Calculated properties

With r²SCAN, we obtain for AlAs₂In₄P₃ (space group Imm2) an onset of strong absorption (10 per μm) of 2.310 eV, a reflectance at 589 nm of 33.14 %, a refractive index at 589 nm of 3.683, an extinction coefficient at 589 nm of 0.320, a refractive index at 193 nm of 1.372 and an extinction coefficient at 193 nm of 2.505.
With r²SCAN, we obtain for CaPTeY (space group R3m) (remark: without LO-TO splitting) a highest zone-center phonon frequency of 255 cm⁻¹.
With r2SCAN+rVV10, we obtain for tantalum monoboride (space group Cmcm) ((001) biaxial strain, ε = +1%) a density of states within about 0.2 eV of the Fermi level of 0.204 states/eV per atom and a mean Fermi velocity of 6.828 10⁵ m/s.
With HSE, we obtain for Fe₄IrTi (space group F-43m) (uniaxial [001] strain of +2.4%) (remark: doubtful) a density of states within about 0.2 eV of the Fermi level of 0.484 states/eV per atom, a spin polarisation near the Fermi level of -27.16 % and a largest spin moment on one atom of 2.815 μB.
With SevenNet-l3i5 (machine-learned potential), we obtain for TaV₇ (space group I4/mmm) (under +1.5% shear between [001] and [100]) an energy relative to the unstrained cell of 0.393 meV/atom and a shear stress of 0.597 GPa.
Calculations on aluminum diboride (space group P6/mmm) (under +1.2% shear between [11-20] and [1-100]) with PET-MAD-S 1.6 (machine-learned potential) yield an energy relative to the unstrained cell of 0.818 meV/atom and a shear stress of 2.587 GPa.
Calculations on CH7P7Se4 (space group Pc) with LDA (remark: doubtful) yield a mean electron effective mass of 1.60 electron masses.
With vdW-DF3-opt2, we obtain for SSe₇TiZr₃ (space group P3m1) ((0001) biaxial strain, ε = +3.6%) a calculated smallest direct gap of 0.186 eV.
With GGA-PBEsol, we obtain for AsBi₂P₃Sn₈ (space group Pm) a density of states within about 0.4 eV of the Fermi level of 0.413 states/eV per atom.
With HSE, we obtain for C₂CsNiRb (space group P-6m2) a density of 3.846 g/cm³, a mean distance to the nearest neighbour of 2.160 Å, a lattice constant a of 5.512 Å, a lattice constant c of 4.940 Å and a mean distance from the Ni site to its 2 nearest neighbours of 1.836 Å.
With LDA, we obtain for indium bismuthide (space group P4/nmm) ((100) biaxial strain, ε = -3.6%) (remark: doubtful) a mean Fermi velocity of 6.102 10⁵ m/s.
With GGA-PBEsol, we obtain for B4 magnesium selenide (uniaxial [1-100] strain of -1.5%) a static dielectric constant of 7.2.
With SCAN, we obtain for PbS₂Se₂W (space group P-3m1) a density of states within about 0.2 eV of the Fermi level of 0.362 states/eV per atom.
With GGA-PBEsol, we obtain for AlCuGaNi (space group F-43m) a formation energy of -0.34 eV per atom.
With GGA-PBEsol, we obtain for Be₂Hg₂MgS₅ (space group I-4m2) an elastic constant C13 of 62.08 GPa, an elastic constant C33 of 108.9 GPa, an elastic constant C44 of 26.06 GPa, a Poisson's ratio (Hill average) of 0.347, a longitudinal speed of sound in a polycrystal of 4.548 km/s and a transverse speed of sound in a polycrystal of 2.200 km/s.
With SCAN0, we obtain for Ag₂Bi₄Mg₂Sr₃ (space group P-3m1) (+2.4% biaxial (0001) strain at constant perpendicular cell length) a calculated band gap of 0.60 eV.
Calculations on Fr₂Sb₃ (space group Fmmm) with GGA-PBEsol (remark: doubtful: the gap is so narrow that the bands may be inverted) yield a hole mass (harmonic mean over directions) of 0.371 m_e.
With PET-OMat-S (machine-learned potential), we obtain for Nb₇W (space group I4/mmm) a volume of 18.0 Å³ per atom.
With r²SCAN, we obtain for Al₂Rh₃Ru₃ (space group Pmmm) a density of 10.09 g/cm³, a mean distance to the nearest neighbour of 2.631 Å, a lattice constant a of 3.719 Å, a lattice constant b of 3.723 Å, a lattice constant c of 7.916 Å and a mean distance from the Ru site to its 12 nearest neighbours of 2.691 Å.
With GGA-PBEsol, we obtain for AlC₂Hf₅ (space group P-6m2) a formation energy of -0.61 eV per atom.
With GGA-PBEsol, we obtain for CrPt₃ (space group I4/mmm) (AFM stacking of FM (100) layers) a density of states within about 0.4 eV of the Fermi level of 1.094 states/eV per atom, a largest spin moment on one atom of 2.563 μB and an energy relative to the ferromagnetic start of -65.20 meV per Cr atom. When CrPt3 (Pm-3m) is measured, the ordered moment is 2.88 μB (for Cr, polarized neutron diffraction).
Calculations on CaGe₂Pt (space group R-3m) with MACE-MPA-0 (machine-learned potential) yield a bulk modulus of 65 GPa.
With SCAN0, we obtain for C₃IrNP₂Sr₃ (space group Pm) a calculated band gap of 1.25 eV.
With r2SCAN+D3(BJ), we obtain for CFI₃ (space group Pnma) (at the lattice parameters of CBr₃F) a mean distance to the nearest neighbour of 1.828 Å and a mean distance from the I site to its first shell of neighbours of 2.144 Å.